{"compound": "Gd2AsIBr", "space_group": "P3m1", "method": "r²SCAN+rVV10", "average volume per atom [Å³/atom]": 30.5}
{"compound": "BiRa2TlO6", "space_group": "I4/m", "method": "DFT (r2SCAN)", "average volume per atom [Å³/atom]": 16.4}
{"compound": "InAgGeO4", "space_group": "I-4", "method": "DFT (r2SCAN)", "average volume per atom [Å³/atom]": 16.4}
{"compound": "Sr2Rh3Sb4", "space_group": "Fmmm", "method": "DFT (r2SCAN)", "average volume per atom [Å³/atom]": 24.1}
{"compound": "Ga2La3Ca", "space_group": "Pmc21", "method": "DFT (r2SCAN)", "average volume per atom [Å³/atom]": 29.4}
{"compound": "Pr3ReO7", "space_group": "Cmcm", "method": "DFT (r2SCAN)", "average volume per atom [Å³/atom]": 14.4, "experimental value": "volume 14.09 Å³/atom (diffraction)"}
{"compound": "Ce3Ta2N6", "space_group": "I4/mmm", "method": "DFT (r2SCAN)", "average volume per atom [Å³/atom]": 14.6}
{"compound": "MgCu2Zn6", "space_group": "Immm", "method": "DFT (r2SCAN)", "average volume per atom [Å³/atom]": 14.3}
{"compound": "Fr2PoO3", "space_group": "P-3", "method": "r²SCAN+rVV10", "average volume per atom [Å³/atom]": 27.5}
{"compound": "AgAcBaS3", "space_group": "Cmcm", "method": "r²SCAN+rVV10", "average volume per atom [Å³/atom]": 27.2}
{"compound": "Zn5Hf", "space_group": "Cmmm", "method": "DFT (r2SCAN)", "average volume per atom [Å³/atom]": 15.4}
{"compound": "Sc3Hf3MnSb2", "space_group": "P-62m", "method": "DFT (r2SCAN)", "average volume per atom [Å³/atom]": 22.1}
{"compound": "Ba2Sn6Bi", "space_group": "P-3m1", "method": "DFT (r2SCAN)", "average volume per atom [Å³/atom]": 32.4}
{"compound": "InBiEu2O7", "space_group": "Imma", "method": "DFT (r2SCAN)", "average volume per atom [Å³/atom]": 13.9}
{"compound": "CaTe2", "space_group": "Pa-3", "method": "r²SCAN+rVV10", "average volume per atom [Å³/atom]": 35.5}
{"compound": "Ag2PoS3", "space_group": "Cc", "method": "DFT (r2SCAN)", "average volume per atom [Å³/atom]": 22.9}